PbCsBr3 (P4/mbm) by WC → calculated minimum direct band gap 1.650 eV
La2PdGa3 (Fmmm) by DFT-PBEsol → mean atomic volume 22.4 Å^3/atom
Ti2Fe (I4/mmm), +1.5% biaxial strain in the (110) plane by DFT-r2SCAN → lattice parameter a 2.976 angstrom, c-axis length 9.682 angstrom, density 5.873 g/cm3, mean nearest-neighbour distance 2.539 angstrom, shortest center-to-vertex distance in the Fe coordination polyhedron 2.539 angstrom, maximum first-shell bond length around iron 2.590 angstrom
NbSrO3 (P63mc), at p = 15 GPa by DFT-PBEsol → calculated band gap Eg 0.00 eV
O (R-3m), at p = 1.5 GPa by CHGNet 0.3.0+D3(BJ) (machine-learned potential) → mean atomic volume 16.5 Å^3/atom
NbTi5 (P6/mmm) by MS0 → heat of formation 0.06 eV per atom
VBaS2H (P4/mmm) by DFT-PBEsol → density of states within about 0.4 eV of the Fermi energy 0.611 states/eV per atom, maximum local spin moment 1.381 Bohr magnetons
ZrIrZn5 (P4/mmm) by DFT-r2SCAN (remark: doubtful) → c-axis length 6.006 angstrom
Ir2FeCr (Pmmm), biaxial ε∥ = +3%, (001) plane by DFT-PBEsol (remark: doubtful) → calculated band gap Eg 0.00 eV
ZnLiNaTe2 (P3m1), +3% equibiaxial strain in (0001), other strain components zero by DFT-r2SCAN → electron effective mass 0.14 m_0
Al3NiRu2 (P4/mmm) by DFT-r2SCAN → R(589 nm) 43.60 %, real part of the complex refractive index at 589 nm 2.222, extinction coefficient κ (λ = 589 nm) 2.319, real part of the complex refractive index at 193 nm 2.255, extinction coefficient κ (λ = 193 nm) 1.548
GeIBr2 (C2/m), at 3 GPa by DD-r2SCANH → calculated minimum direct band gap 3.899 eV
ordered TiP0.5Sb0.5 (P63/mmc), uniaxial strain ε = +1% along [11-20] by DFT-PBEsol → R(589 nm) 41.95 %, real part of the complex refractive index at 589 nm 3.135, extinction coefficient κ (λ = 589 nm) 2.122, real part of the complex refractive index at 193 nm 1.642, extinction coefficient κ (λ = 193 nm) 2.451
SnSi4C5 (R3m) by DFT-r2SCAN → density 4.236 g/cm3, mean nearest-neighbour distance 1.900 angstrom, lattice parameter a 3.175 angstrom, c-axis length 39.22 angstrom, average Sn-site bond length (4 nearest neighbors) 2.088 angstrom
Y2SrSe4 (P2/m) by DFT-PBEsol → heat of formation -1.95 eV per atom
Co3AuAl4 (P3m1) by HSE12 → calculated band gap Eg 0.00 eV
SnRb2H5F (I4mm), uniaxial strain ε = +2.25% along [100] by DFT-r2SCAN → threshold energy for strong absorption (10 per micrometer) 5.010 eV, R(589 nm) 7.239 %, real part of the complex refractive index at 589 nm 1.736, extinction coefficient κ (λ = 589 nm) 0.000, real part of the complex refractive index at 193 nm 2.224, extinction coefficient κ (λ = 193 nm) 0.817
Tl4SrBaS4 (P2/m) by r2SCAN+rVV10 → heat of formation -1.28 eV per atom
HgSnZn2Te4 (C2/m) by BLYP → density of states within about 0.2 eV of the Fermi energy 0.210 states/eV per atom
4H-Ag (P63/mmc), uniaxial strain ε = -1% along [0001] by EAM (force field) → mean atomic volume 17.0 Å^3/atom [experiment: unstrained Ag (P63/mmc): volume = 18.04 Å³/atom (diffraction)]
CrTe5 (Cmmm) by DFT (LDA) (remark: doubtful: it includes the strain energy of another functional's geometry) → heat of formation 0.07 eV per atom
paramontroseite VO2 (Pnma), uniaxial strain ε = -1% along [001] by DFT-r2SCAN → lattice parameter a 9.344 angstrom, lattice constant b 2.838 angstrom, c-axis length 4.759 angstrom, density 4.364 g/cm3, mean nearest-neighbour distance 1.845 angstrom, shortest center-to-vertex distance in the O coordination polyhedron 1.834 angstrom [experiment: VO2 (Pnma): a = 9.39, b = 2.93, c = 4.89 Å (diffraction, on the paper's own axes); unstrained VO2 (paramontroseite, orthorhombic, Pnma): density = 4 g/cm³]
Ga2Pu (P6/mmm), +2.25% equibiaxial strain in (11-20), other strain components zero by mTASK → density of states within about 0.2 eV of the Fermi energy 0.945 states/eV per atom, mean carrier speed at the Fermi energy 2.335 10⁵ m/s, electron spin polarization in an energy window around EF 64.29 %, maximum local spin moment 5.657 Bohr magnetons
Pd4Ag2ZnCd (P4/mmm) by optB86b-vdW → density of states within about 0.2 eV of the Fermi energy 0.261 states/eV per atom
SeO2 (Pmc21), biaxial ε∥ = -1%, (010) plane by HSE06+D3 → calculated band gap Eg 5.29 eV
SnCd2Pb2S5 (I4mm) by PET-OMAD-S (machine-learned potential) → lowest zone-center optical phonon frequency (negative if imaginary) -28.65 cm-1
Sn2GeSe6, ultrathin sheet, both in-plane lattice constants changed by -0.5% by PET-MAD-S 1.6 (machine-learned potential) → E_strained − E_unstrained 0.581 meV/atom, average in-plane stress σ2D (+ tensile, − compressive) -0.461 N/m
Ca2IrGaO6 (C2/m), +0.75% biaxial strain in the (010) plane by DFT-r2SCAN → density of states within about 0.2 eV of the Fermi energy 0.382 states/eV per atom, electron spin polarization in an energy window around EF -97.81 %, maximum local spin moment 1.114 Bohr magnetons, E_strained − E_unstrained 1.192 meV/atom, direction-averaged in-plane stress σip (positive for tension) 2.394 GPa
C4H12Br4FeAs (F-43m), +4.5% shear strain between [001] and [110] by HSE06+D3 → calculated band gap Eg 3.17 eV
Nb8CuNi3Al12 (R-3m) by DFT-PBEsol → density of states within about 0.4 eV of the Fermi energy 0.572 states/eV per atom
CrAsSe (Pca21), ++−− spin pattern by DFT-HSE06 → calculated band gap Eg 1.72 eV
Zr4NO (I41md), -1% uniaxial strain along [001] by DFT-r2SCAN → E_strained − E_unstrained 1.596 meV/atom, uniaxial normal stress (compression negative) -3.166 GPa